First-principles data

Crystal	Symmetry	Case	Method	Remark	Mean atomic volume [Å3/atom]	measured
monoclinic BaSb3 (barium antimonide)	P21/c	-	vdW-DF-C09	-	34.5	-
trigonal Na2BePbP2 (sodium beryllium lead phosphide)	P3m1	-3% biaxial strain in the (0001) plane	B1WC	-	20.5	-
orthorhombic Li-Au-Bi compound Li2AuBi	Cmcm	-	r2SCAN meta-GGA	-	21.1	Li2AuBi (F-43m): volume 18.38 Å³/atom (diffraction)
hexagonal Cu-Sn compound Cu3Sn	P63/mmc	+2.4% biaxial strain in the (11-20) plane	r2SCAN meta-GGA	-	14.4	unstrained Cu3Sn (Cmcm): volume 14.29 Å³/atom (293 K, diffraction)
rhombohedral ordered Pd4Ga3Sn0.5Ge0.5	R3	+1% biaxial strain in the (0001) plane	PET-OMAD-S (machine-learned potential)	-	15.2	-
cubic Mg6PbO8 (magnesium lead oxide)	Fm-3m	-	MACE-MPA-0 (machine-learned potential)	-	11.1	-
CrPt5	Pm	+2.4% uniaxial strain along [010]	HSE06 hybrid DFT	-	15.4	-
monoclinic ordered La2Zr1.5Ti0.5BiSb	C2	-	PET-OMat-S (machine-learned potential)	-	28.4	-
CsMg4N2As	P4/mmm	-	PET-MAD-S 1.6 (machine-learned potential)	-	19.9	-
tetragonal dimolybdenum boride	-	-	rev-vdW-DF2	-	12.1	volume 12.15 Å³/atom (diffraction)
cubic tetramanganese nitride (Mn4N)	Pm-3m	+1.5% biaxial strain in the (110) plane	GGA-PBEsol	doubtful	10.3	unstrained Mn4N (Pm-3m): volume 11.57 Å³/atom (diffraction)
tetragonal Ru-Co-Pt-Al compound Ru4CoPt3Al8	I4/mmm	-	GGA-PBEsol	-	13.2	-
hexagonal tungsten disulfide (WS2)	P-6m2	at 4.5 GPa	GFN1-xTB (tight binding)	-	17.3	WS2 (R3m) at ambient pressure: volume 17.74 Å³/atom (diffraction)
tetragonal Ba2RuMgN (barium ruthenium magnesium nitride)	P4/mmm	-	HSE06 hybrid DFT	-	26.2	-
monoclinic ordered GaI0.5Br0.5	C2/m	-	r2SCAN+D3(BJ)	-	34.3	-
trigonal ordered In0.5Al0.5Sb0.5As0.5	P3m1	-	HSE06 hybrid DFT	-	28.8	-
monoclinic Y3Lu3Ta2O14 (yttrium lutetium tantalum oxide)	C2	-	GGA-PBEsol	-	12.9	-
tetragonal Zn-Al compound Zn5Al2	I4/mmm	at 2.5 GPa	HSE06 hybrid DFT	-	15.7	-
tetragonal BiCa4Se2Cl	I4/mmm	-	TPSS	-	28.3	-
Ba2Pd4As3Sb	P-4m2	-	r2SCAN+SOC	-	22.0	-
Ga2Se2Te	I41md	-	SOGGA	-	27.6	volume 28.26 Å³/atom (diffraction)
orthorhombic AgS2TaO7	Cmcm	-	PET-OMat-S+D3(BJ) (machine-learned potential)	-	13.9	-
C24H18N6	P-1	at 0.5 GPa	r2SCAN+D3(BJ)	-	9.3	C24H18N6 (P-1) at ambient pressure: volume 10.20 Å³/atom (298 K, diffraction)
orthorhombic Y-In compound Y3In5	Cmmm	-	r2SCAN meta-GGA	-	25.6	-
wurtzite indium antimonide	-	-2.4% uniaxial strain along [0001]	PET-MAD-S 1.6 (machine-learned potential)	-	34.5	unstrained InSb (F-43m): volume 33.85 Å³/atom (diffraction)
Ti2NbSiGe5	C2	-	MACE-MPA-0 (machine-learned potential)	-	15.8	-
triclinic Ni-Ag-Cu-Ir compound NiAg2Cu2Ir2	P1	P1 order with 68% unlike pairs	GGA-PBEsol	-	13.6	-
Hf5RhRu4	P4/mmm	+1% biaxial strain in the (001) plane	PET-OMat-S (machine-learned potential)	-	17.3	-
rhombohedral In5N4P	R3m	-1% uniaxial strain along [11-20]	PET-MAD-S 1.6 (machine-learned potential)	-	17.2	-
hexagonal Zr6CrAs2 (zirconium chromium arsenide)	P-62m	at 10 GPa	MS-PBEl	-	18.2	-
beta-SrSi2	I41/amd	-	r2SCAN meta-GGA	-	22.8	volume 22.63 Å³/atom (diffraction)
monoclinic C6H6INO	P21	-	r2SCAN+D3(BJ)	-	11.4	-